Simulation summary

Crystal	Space group	Case	Functional	Remark	Result	expt.
cubic chromium beryllium silicide Cr2Be3Si	P4_332	-	r2SCAN	-	largest local moment 2.08 μ_B; net magnetization 0.00 T; absolute value of the spin polarization at EF 0.00 %; energy of the lowest non-ferromagnetic order relative to the ferromagnetic state -157 meV per magnetic atom	-
ReAg6Al2	I4/mmm	-	PBEsol	-	shear modulus 41 GPa; elastic modulus (E) 111 GPa	-
monoclinic lithium ditellurite	P2_1/c	-	HSE06	-	calculated energy band gap 4.60 eV	-
monoclinic bismuth tantalate	P2/c	-	r2SCAN	-	mean atomic volume 13.3 A^3/atom	BiTaO4 (Pnna): volume 13.72 Å³/atom (diffraction)
triclinic zinc titanium tantalum oxide Zn2Ti3Ta2O13(103) surface	P-1	-	r2SCAN	-	E_surf 1.11 J/m^2	-
monoclinic sodium nickel aluminum oxide NaNi2AlO6(001) surface	C2/m	no spin	r2SCAN+U+rVV10	-	ionisation energy 5.04 eV	-
monoclinic lutetium tantalum carbide LuTa2C3	C2/m	-	r2SCAN	-	ΔEf -0.75 eV per atom	-
Ga2Ge2SeS	R3m	-	r2SCAN+rVV10	-	calculated energy band gap 0.59 eV	-
orthorhombic cesium rhodium oxide CsRh3O6	Cmcm	-	r2SCAN	-	mean atomic volume 16.9 A^3/atom	-
rhombohedral sodium protactinium antimonide NaPaSb2	R-3m	-	HSE06	-	calculated Eg^dir 1.48 eV; calculated band-gap energy (incl. SOC) 1.20 eV	-
Pb16PdZr3Ti12O48	Pm	-	HSEsol	-	calculated energy band gap 2.90 eV	-
tetragonal bismuth nickel oxide Bi2NiO4(112) surface	P4/ncc	no spin	r2SCAN	-	E_surf 0.66 J/m^2	-
monoclinic Lu2GeO5	C2/c	-	r2SCAN	-	mean atomic volume 13.5 A^3/atom	-
NiAg4O	R3m	-	r2SCAN	-	bulk modulus B0 103 GPa	-
rhombohedral silver bismuth sulfide	R-3m	-	DD-RSH-CAM with spin-orbit coupling	-	calculated energy band gap 0.66 eV	AgBiS2 (phase not stated): band gap 0.9 eV (reflectivity)
orthorhombic yttrium scandium oxide Y3ScO6	Ibca	-	G0W0@r2SCAN	-	calculated electronic energy gap Eg in the G0W0 approximation 6.32 eV	-
Ba4Sr8Ca4LaAsS16	I4/m	-	r2SCAN+rVV10	-	ΔEf -2.39 eV per atom	-
monoclinic B2SO6	C2/m	-	r2SCAN+rVV10	-	ΔEf -1.94 eV per atom	-
tetragonal magnesium zinc telluride MgZnTe2(100) surface	P-4m2	-	r2SCAN	-	E_surf 0.34 J/m^2	-
TlInSeS	R3m	(11-20) surface	r2SCAN+rVV10	-	E_surf 0.54 J/m^2	-
tetragonal silver vanadium sulfide Ag3VS4	I-42m	-	r2SCAN+rVV10	-	mean atomic volume 21.8 A^3/atom	-
Li3N	Pm-3n	-	HSE06	-	calculated energy band gap 4.29 eV	Li3N (P6/mmm): band gap 2.2 eV (300 K)
orthorhombic SrBaSiO4	P2_12_12_1	-	r2SCAN+U, at the ground state's structure	-	estimated energy of the trivalent cerium 5d state below the bottom of the conduction band 1.66 eV	-
triclinic zinc gold hafnium oxide Zn14AuHf13O42	P1	-	HSE06	the magnetic order is undecided	net magnetic moment μ 0.01 μ_B/atom	-